neodymium sesquitelluride in #62 / DFT (r2SCAN) / cell volume per atom: 33.1 Å³/atom; vs observed: volume 31.72 Å³/atom (153 K, diffraction)
Ac3Ba2As2S3 in #139 / DFT (r2SCAN) / surface energy for the energetically favored orientation and termination: 0.33 J/m² / Φ (lowest-energy face, lowest-energy termination): 1.58 eV
OsTl2O5 in #62 / DFT (r2SCAN) / density: 8.21 g/cm^3 / decomposition energy ΔEd (compound minus competing phases): 48 meV atom⁻¹ / cohesion energy: 4.28 eV atom⁻¹
calcia in #194 / DFT (r2SCAN) / splitting between the lowest and next conduction bands at the conduction band minimum: 0.95 eV / smallest separation ΔE_min to the next band for near-edge hole states: 0.00 eV / effective hole mass mh* along the direction of smallest mass: 1.61 m₀ / maximum eigenvalue of the hole effective-mass tensor: 1.69 m₀ / magnitude of the exchange splitting of the valence band edge: 0.00 eV / vertical energy spacing from the valence band edge to the next band below: 0.00 eV
Ti12NaB6N6S6(0001) surface in #189, a different cut / DFT (r2SCAN) / E_surf: 0.45 J/m²
Sn4Ni7MgO16 in #166 / hybrid DFT (HSE06) / density: 6.22 g/cm^3 / decomposition energy ΔEd (compound minus competing phases): 51 meV atom⁻¹
copper(I) perrhenate in #152 / hybrid DFT (HSE06) / computed Eg (direct): 2.72 eV / computed E_gap with SO coupling: 2.61 eV
HfLa4N5 in #166 / DFT (r2SCAN) / shear modulus μ: 80 GPa / modulus of elasticity in tension: 204 GPa
Pd3Ir5Mn4 in #99 / DFT (r2SCAN) / magnetic moment: 0.00 μB per atom
Rh7Mg4Ge6 in #229 / DFT-PBEsol / shear modulus μ: 59 GPa / modulus of elasticity in tension: 156 GPa
RbLuO2 in R-3m / DFT (r2SCAN) / enthalpy of formation: -2.95 eV atom⁻¹
TiCuKS3(1 3 2) surface in #63 / DFT (r2SCAN) / E_surf: 0.39 J/m²
HgAgI2 in #2 / HSE06+D3 / magnetic moment: 0.00 μB per atom
Zr2CeN4 in #62 / DFT (r2SCAN) / cell volume per atom: 13.3 Å³/atom
CdZn3Ga4Sb4Te4 in R3m / r²SCAN+rVV10 / density: 5.66 g/cm^3 / decomposition energy ΔEd (compound minus competing phases): 21 meV atom⁻¹ / cohesion energy: 2.83 eV atom⁻¹
In4Sc6Ag5Li5O20(1 1 0) surface in #12 / DFT (r2SCAN) / E_surf: 1.21 J/m²
perovskite GaYO3(0 1 0) surface, against: GaAs / band alignment (HSE06, as a correction to r²SCAN) (remark: about 0.8 eV more on a face of like energy) / HSE06 conduction band offset relative to GaAs: 1.97 eV
Lu4GeC2 in #166 / r²SCAN+D4 / bulk modulus B0: 84 GPa
Fe3Mn3Zr4Si2 in #187 / DFT (r2SCAN) / magnetic moment: 0.46 μB per atom
SnSbTe2I in P321, (0001) surface / r²SCAN+rVV10 / ionization energy: 5.42 eV
CoMn2As3 in #164 / DFT (r2SCAN) / shear modulus μ: 53 GPa / modulus of elasticity in tension: 134 GPa
Cu2PdLa4Si3HCl in #160 / DFT-PBEsol / shear modulus μ: 42 GPa / modulus of elasticity in tension: 106 GPa
ordered Zr2Se0.5S0.5 in #99 / DFT (r2SCAN) / density: 6.33 g/cm^3 / decomposition energy ΔEd (compound minus competing phases): 87 meV atom⁻¹ / cohesion energy: 5.77 eV atom⁻¹ / electronic density of states at the Fermi level N(EF): 0.47 per eV per atom
Tl2ZnB2O5 in P1 / DFT (r2SCAN) / density: 5.92 g/cm^3 / cohesion energy: 5.09 eV atom⁻¹